DFT results

Task: estimate the r2SCAN+rVV10 result for GdFe2Si2 in I4/mmm (on the lattice of GdRu2Si2).
Answer: electronic density of states near the Fermi level (within about 0.2 eV) 0.813 states/eV per atom, spin polarization around the Fermi energy -39.75 % and largest on-site spin moment 6.806 μB

Q: What does MACE-MPA-0 (machine-learned potential) give for rhombohedral Ge₂Si₃C₃Sn₂ in No. 160 (ε_biax = +1.6% in the (0001) plane)?
A: The volume per atom is 17.5 Å³ per atom.

Task: estimate the MACE-MPA-0 (machine-learned potential) result for tetragonal La₂TiScO₆ in No. 123.
Answer: volume per atom 12.9 Å³ per atom

Task: estimate the SevenNet-0 (machine-learned potential) result for hexagonal Na₆PBi in No. 187.
Answer: compression modulus 18 GPa

As measured, unstrained Si3N4 (P31c) has an optical gap of 5.6 eV (powder, diffuse reflectance edge).
Task: estimate the GFN1-xTB (tight binding) result for α-Si₃N₄ (uniaxially strained by -3% along [11̄00], zero transverse strain).
Answer: calculated bandgap energy 5.31 eV

Q: What does GLLB-SC give for trigonal CdGe₂I₆ in No. 164 (ε_biax = +3% in the (0001) plane)?
A: The calculated minimum direct energy gap is 3.149 eV.

Q: What does PET-OMat-S (machine-learned potential) give for hexagonal IrCu in No. 187 (ε_biax = +1.5% in the (0001) plane) (remark: without LO-TO splitting)?
A: The ω_max(Γ) is 230 1/cm.

In the lab, unstrained Ga0.2In0.8Sb (alloy, F-43m) shows a band gap of 0.23 eV (polycrystal, 300 K, electrical and optical).
Q: What does PBE give for In4GaSb5 in Cm (-1.2% biaxial strain in the (001) plane)?
A: The calculated bandgap energy is 0.00 eV.

Q: What does PET-OMat-S (machine-learned potential) give for hexagonal AgAu₄Al in No. 187?
A: The lowest ω_opt(Γ) (< 0 if imaginary) is -33.96 1/cm.

Q: What does PBEsol give for rhombohedral ordered RuGe₀.₂₅Si₀.₇₅ in No. 146 ((0001) plane strained biaxially by +1.5%, remaining dimensions unchanged)?
A: The strain energy per atom is 9.300 meV/atom and the mean in-plane stress (negative in compression) is 7.231 GPa.

Q: What does PBE give for Ga2AlPAs2 in P3m1 (-1% biaxial strain in the (0001) plane) (remark: without LO-TO splitting)?
A: The ω_max(Γ) is 417 1/cm.

Q: What does LDA give for Mo2SSe3 in P-6m2 (-1.5% biaxial strain in the (0001) plane)?
A: The calculated bandgap energy is 0.36 eV.

Q: What does r2SCAN give for cubic Nb₆SiAs in No. 200 (remark: doubtful: it includes the strain energy of another functional's geometry)?
A: The formation energy per atom is -0.43 eV atom⁻¹.

Q: What does PET-OMat-S (machine-learned potential) give for monoclinic TaNbMo₂Ir₄Si₄ in No. 6 (ε_biax = -0.8% in the (001) plane)?
A: The strain energy per atom is 2.375 meV/atom and the mean in-plane stress (negative in compression) is -3.320 GPa.

Task: estimate the PBEsol result for Ru3Co4Ni in Amm2.
Answer: electronic density of states near the Fermi level (within about 0.2 eV) 1.192 states/eV per atom, spin polarization around the Fermi energy -4.67 % and largest on-site spin moment 1.423 μB

Task: estimate the PET-OMat-S (machine-learned potential) result for orthorhombic BiPO₄ in No. 63 (ε_biax = +0.75% in the (010) plane).
Answer: strain energy per atom 0.924 meV/atom and mean in-plane stress (negative in compression) 1.406 GPa

Task: estimate the PBEsol result for trigonal NiRhCo in No. 156 (remark: doubtful).
Answer: electronic density of states near the Fermi level (within about 0.4 eV) 1.438 states/eV per atom and largest on-site spin moment 1.723 μB

Measurements on Ta2O5 (Amm2) find a band gap of 4.0 eV (powder, diffuse reflectance).
Q: What does HSE06@PBE give for monoclinic Ta₂O₅ in No. 8?
A: The calculated minimum direct energy gap is 5.082 eV.

Q: What does PBE give for cubic YTiO₃ in No. 221?
A: The electronic density of states near the Fermi level (within about 0.2 eV) is 0.393 states/eV per atom, the arithmetic mean of the Voigt and Reuss shear moduli is 57.43 GPa, the VRH Young's modulus is 156.4 GPa, the single-crystal elastic constant C11 is 337.8 GPa, the single-crystal elastic constant C12 is 114.5 GPa and the single-crystal elastic constant C44 is 35.55 GPa.

Q: What does MACE-MPA-0 (machine-learned potential) give for rhombohedral Sc₂Y₂AlN₅ in No. 160?
A: The single-crystal elastic constant C44 is 119.7 GPa, the Hill-averaged Poisson ratio is 0.237, the longitudinal acoustic velocity (polycrystalline average) is 8.298 km s⁻¹, the transverse wave speed cT in a polycrystalline solid is 4.870 km s⁻¹ and the ΘD (elastic) is 698.5 K.

In experiments on CuGaSe2 (I-42d), the volume is 21.76 Å³/atom (293 K, diffraction).
Task: estimate the MACE-MPA-0 (machine-learned potential) result for hexagonal CuGaSe₂ in No. 194.
Answer: volume per atom 23.4 Å³ per atom

Task: estimate the PBE+D3(BJ) result for monoclinic TiSn₃Se₈ in No. 12 (ε_biax = +1% in the (100) plane) (remark: doubtful).
Answer: electronic density of states near the Fermi level (within about 0.4 eV) 0.284 states/eV per atom

Task: estimate the revTPSS result for LuB6 in Pm-3m.
Answer: electronic density of states near the Fermi level (within about 0.2 eV) 0.112 states/eV per atom

Task: estimate the PBE+D3(BJ) result for hexagonal WMo₂ReS₈ in No. 187 (+1% [112̄0] uniaxial strain).
Answer: c-axis lattice parameter 23.95 Å, ρ_calc 6.559 g/cm^3, ⟨dNN⟩ 2.397 Å, d_min(Re–first shell) 2.390 Å, maximum distance from Re to its first-shell neighbors 2.395 Å and ⟨ε⊥⟩ -0.175 %

Task: estimate the PBE result for tetragonal Cs₂Sn₂Cl₃Br₃ in No. 99.
Answer: volume per atom 38.3 Å³ per atom

Task: estimate the PBE result for AuBe5-type HfNi₅ (+3% [110] uniaxial strain).
Answer: ρ_calc 10.40 g/cm^3, ⟨dNN⟩ 2.473 Å, d_min(Ni–first shell) 2.338 Å, maximum distance from Ni to its first-shell neighbors 2.938 Å and ⟨ε⊥⟩ -0.837 %

Q: What does PBE give for rhombohedral CdMgSTe in No. 160 ((101̄0) plane strained biaxially by +3%, remaining dimensions unchanged)?
A: The strain energy per atom is 14.12 meV/atom and the mean in-plane stress (negative in compression) is 2.536 GPa.

Q: What does PBEsol give for orthorhombic Ba₃HfTi₂O₉ in No. 38 (uniaxially strained by +2.4% along [001], zero transverse strain) (remark: doubtful)?
A: The hole effective mass (harmonic mean over directions) is 1.290 m₀.

Task: estimate the GW (G0W0@PBE) result for Mo2SSe2Te in P3m1 (+0.75% biaxial strain in the (0001) plane) (remark: doubtful).
Answer: calculated bandgap energy 0.77 eV

Q: What does PBE give for monoclinic BaMgTe₄ in No. 14?
A: The average Ba-site bond length (6 nearest neighbors) is 3.526 Å.

Task: estimate the PBEsol result for orthorhombic TiCuAl₄ in No. 67.
Answer: lattice parameter a 4.831 Å, b lattice parameter 8.298 Å, c-axis lattice parameter 9.499 Å, ρ_calc 3.826 g/cm^3 and ⟨dNN⟩ 2.528 Å

Q: What does PBE give for rhombohedral ordered In₀.₅Al₀.₅Te in No. 166?
A: The electronic density of states near the Fermi level (within about 0.2 eV) is 0.182 states/eV per atom and the avg. Fermi velocity vF is 6.835 10⁵ m/s.